First-principles data

orthorhombic Li2B4O7 (Imm2) by HSE06 => calculated smallest direct gap 6.84 eV; vs measured: Li2B4O7 (I41cd): optical gap 7.3 eV (absorption edge)
monoclinic Fe(TeO3)F (P21/c) by r2SCAN+rVV10 => formation energy -1.66 eV per atom
orthorhombic HfSnS3 (Pnma) by r2SCAN+rVV10 => calculated density 5.52 g/cc, formation energy with respect to competing phases -12 meV per atom, crystal binding energy relative to isolated atoms 5.18 eV per atom; vs measured: density 5.578 g/cm³ (orthorhombic, calculated from X-ray cell)
WOCl3 (P-1) by r2SCAN+rVV10 => formation energy with respect to competing phases 9 meV per atom
Ra2HgWO6 (R-3) by r2SCANh => calculated band gap 3.42 eV
hexagonal Nd5Sb3 (P63/mcm) by GGA-PBE => calculated density 7.32 g/cc, formation energy with respect to competing phases -31 meV per atom, total density of states (TDOS) at E_F 0.91 per eV per atom
orthorhombic HfNiGa (Pnma) by r²SCAN => V/N 15.3 Å3/atom
RbPd2Tl2 (I4/mmm) by r²SCAN => formation energy -0.14 eV per atom
trigonal BaMgZr2Se6 (P-31m) by r2SCAN+rVV10 => magnetic moment per atom 0.00 μ_B/atom
tetragonal Ra2SnO4 (I4/mmm) by r2SCANh => formation energy -2.49 eV per atom
K2NiF4-type K2CoF4 by r2SCAN+U => formation energy -2.77 eV per atom
rhombohedral Ni3TeO6 (R3) by HSE06 => calculated smallest direct gap 3.30 eV; vs measured: optical gap 2.6 eV (roughly, the onset of strong interband transitions, at 4.2 and 300 K, from optical transmittance, on a single crystal)